Calculated properties

Formula & Space group & System & lab value & Theory & Remark & Result \\
\hline
ZrSn2S2Se4 & C2/m & at 2 GPa & - & HSE06+D3(BJ) & - & computed band gap 0.69 eV \\
Ag2Au & I4/mmm & +3% biaxial strain in the (001) plane & - & HLE17 & - & density of states within about 0.2 eV of the Fermi level 0.236 states/eV per atom; mean Fermi velocity 12.67 10⁵ m/s \\
SrMgZn$_2$F$_8$ & #65 & - & - & optB86b-vdW & doubtful: it includes the strain energy of another functional's geometry & formation energy -3.09 eV/atom \\
NaZn$_2$AlTe$_4$ & #121 & - & - & PET-OMat-S (machine-learned potential) & - & shear modulus (Hill average) 12.32 GPa; Young's modulus (Hill average) 32.93 GPa; elastic constant C11 46.47 GPa; elastic constant C12 27.09 GPa; elastic constant C13 28.04 GPa; elastic constant C33 43.05 GPa \\
AgAlB4 & P6/mmm & - & - & r2SCAN meta-GGA & - & density 5.213 g/cm³; mean distance to the nearest neighbour 2.000 Å; lattice constant a 3.024 Å; lattice constant c 7.162 Å; mean distance from the Ag site to its 12 nearest neighbours 2.696 Å \\
LaScO3 & R-3 & on the lattice of LaYO3 & unstrained LaScO3 (Pnma): band gap = 6.0 eV (onset of optical conductivity) & DD-RSH-CAM & - & computed smallest direct gap 6.687 eV \\
Y2AgAl7 & P-4m2 & - & - & rev-vdW-DF2 & - & formation energy -0.32 eV/atom \\
scandium polonide (ScPo) & #194 & - & - & HSE06 hybrid DFT & without LO-TO splitting & highest zone-center phonon frequency 190 cm-1 \\
ordered RbVBr$_{2.5}$Cl$_{0.5}$ & #38 & - & - & HISS & not the ground state & computed band gap 4.52 eV \\
monoclinic tungstia & #14 & +3% axial strain along [010] at fixed cross-section & - & GGA-PBEsol & without LO-TO splitting & highest zone-center phonon frequency 1051 cm-1 \\
ordered In$_{0.25}$Ga$_{0.75}$As & #38 & - & - & GGA-PBEsol & - & volume 24.0 Å³/atom \\
Rb$_2$GeSeTe & #11 & - & - & r2SCAN meta-GGA & - & bulk modulus 11 GPa \\
LaCeIr2Ga6 & Amm2 & +1% biaxial strain in the (001) plane & - & r2SCAN meta-GGA & - & density of states within about 0.2 eV of the Fermi level 0.909 states/eV per atom; energy relative to the unstrained cell 1.219 meV/atom; mean in-plane stress, positive in tension 0.888 GPa \\
Ga$_2$Al$_4$P$_3$As$_3$ & #115 & - & - & HSE06 hybrid DFT & - & computed band gap 1.89 eV \\
LuH$_2$I & #166 & - & - & r²SCAN+rVV10 & - & computed smallest direct gap 2.209 eV \\
LiLa$_2$NbO$_6$ & #14 & under biaxial strain of -1% in the (001) plane & - & MACE-MPA-0 (machine-learned potential) & - & energy relative to the unstrained cell 1.256 meV/atom; mean in-plane stress, positive in tension -1.536 GPa \\
ScIrCoGa & #216 & - & - & r2SCAN meta-GGA & - & volume 14.1 Å³/atom \\
La$_3$In$_2$ & #71 & - & - & PET-OMAD-S (machine-learned potential) & without LO-TO splitting & highest zone-center phonon frequency 156 cm-1 \\
Al3Ga2N4As & R3m & - & - & GGA-PBEsol & - & density of states within about 0.2 eV of the Fermi level 0.102 states/eV per atom \\
V$_3$Mo$_5$ & #123 & - & - & r2SCAN meta-GGA & - & phonon-limited resistivity at 300 K 5.8 μΩ cm \\
NaGaGeO4 & I-4 & - & - & SevenNet-l3i5 (machine-learned potential) & - & volume 14.9 Å³/atom \\
TaTi$_5$C$_3$ & #146 & - & - & WC & - & computed band gap 0.00 eV \\
Mo$_3$Ru$_2$Cu$_3$ & #115 & - & - & BEEF-vdW & - & volume 14.2 Å³/atom \\
Hf$_3$InN & #221 & - & - & MACE-MPA-0 (machine-learned potential) & - & formation energy -0.82 eV/atom \\